CsNdW2O8 in C2/c; hybrid DFT (HSE06) (remark: 4f levels left out); calculated least direct gap: 5.18 eV; calculated band gap with spin-orbit coupling: 5.09 eV
NaCuHfSe3(100) in Pnma; DFT (r2SCAN); ionization potential: 3.5 eV
MgCdGe2As4 in I-4, interstitial Co atom; the study of a defect (r²SCAN+rVV10, against HSE06's band edges); defect's formation energy in mid-gap, under the growth that favours it: 2.78 eV; interstitial's formation energy in mid-gap, from its element: 1.76 eV
AgCu8B8C31N32 in Cm; r²SCANh; density: 1.99 g/cm³; energy above competing phases: 558 meV/atom
Y3ZnC3(102) in Pmma; r²SCAN+D4; surface energy: 1.6 J/m²
chalcopyrite-type zinc tin diphosphide, ion: Zn, by: interstitial, directions: 1; a learned potential (on structures that it relaxed and DFT didn't); migration barrier for interstitial Zn along the easiest path, by a learned potential: 0.46 eV
Ni3Si4 in Pnma, (100) surface, no spin; DFT (r2SCAN); surface energy: 1.3 J/m²
V2WMo in Fm-3m; DFT (r2SCAN); shear modulus: 64 GPa; Young's modulus: 176 GPa
orthorhombic MoRuP; DFT (r2SCAN); largest atomic moment: 0.49 μB; magnetisation: 0.00 T; size of the spin polarisation at Fermi level: 0.00 %; lead of parallel spins over the best other order: -8 meV per magnetic atom
Ce3Pt3Sb4 in I-43d, interstitial H atom; the study of a defect (r²SCAN+rVV10, against HSE06's band edges); defect's formation energy in mid-gap, under the growth that favours it: 1.00 eV
Chevrel-phase Mo3Te4(10-11); RPBE; adsorption energy of O by RPBE: 0.55 eV; adsorption energy of C by RPBE: 3.71 eV; adsorption energy of C less that of O by RPBE: 3.16 eV
bismuth tetroxide in C2/c; HSEsol; calculated least direct gap: 2.63 eV; calculated band gap with spin-orbit coupling: 2.55 eV; density: 9.70 g/cm³; energy above competing phases: 7 meV/atom [expt.: optical gap = 2.0 eV (at an unstated temperature), band gap = 2.0 eV (powder)]
aluminium tetraoxycarbide in Cmc21; DD-RSH-CAM; calculated excess of the least direct gap over the band gap by DD-RSH-CAM: 0.13 eV
Th4GeAs3 in Pm-3m; DFT (r2SCAN); calculated band gap: 0.0 eV
Y5CuPb3 in P63/mcm; r²SCAN+rVV10; density: 7.81 g/cm³; energy above competing phases: 22 meV/atom; cohesive energy: 4.57 eV/atom; states at Fermi level: 0.65 per eV per atom
MgZnSe2 in I-42d; DFT (r2SCAN); net magnetic moment: 0.0 μB per atom
SrNb8O14 in Pbam; DFT (r2SCAN); density: 6.19 g/cm³; energy above competing phases: -29 meV/atom; cohesive energy: 6.81 eV/atom
Zr63Cu in Im-3m; DFT (r2SCAN); volume: 23 Å³ per atom
DyCu2Ga2 in I4/mmm; DFT (r2SCAN); shear modulus: 37 GPa; Young's modulus: 99 GPa
Zn4ThTi5O16 in Cm; r²SCANh; volume: 11 Å³ per atom
AcAs5(110) in P21/m; DFT (r2SCAN); surface energy: 0.4 J/m²
Bi4Te3S3 in R3m, (11-20) surface; r²SCAN+rVV10; surface energy: 0.6 J/m²
Ca15CdGe16O48(11-1) in Cm; DFT (r2SCAN); surface energy: 1.3 J/m²
MgTiN2(10-14) in R-3m; band alignment (HSE06, as a correction to r²SCAN+rVV10); limiting barrier from InP by HSE06: -1.02 eV; barrier for holes from InP by HSE06 at the most stable face: -1.02 eV; barrier for electrons from InP by HSE06 at the most stable face: 0.88 eV
CeNiAl in P-62m, (21-30) surface, no spin; DFT (r2SCAN); surface energy: 1.6 J/m²
BaIrGe3 in I4mm; DFT (r2SCAN); formation energy: -0.6 eV per atom
ZnSb4(NH3)6S7 in P-1; r²SCAN+D4; formation energy: -0.4 eV per atom
Cu2GaAlTe4 in I-4; r²SCAN+rVV10; binding energy of a hydrogen-like donor: 25.0 meV; orbital radius of a hydrogen-like donor: 24.7 Å; static permittivity that screens a point charge: 11.6
CaBe7Cd8Ge16P32 in I-4, non-spin-polarized; r²SCANh; density: 4.04 g/cm³
LaGaSe2 in R-3m; r²SCAN+rVV10; shear modulus: 21 GPa; Young's modulus: 54 GPa
silicon dibromide dichloride(10-1) in C2/c; r²SCAN+rVV10; surface energy: 0.1 J/m²
Ni2Ga3 in P-3m1; DFT (r2SCAN); volume: 14 Å³ per atom [expt.: volume = 13.89 Å³/atom (diffraction)]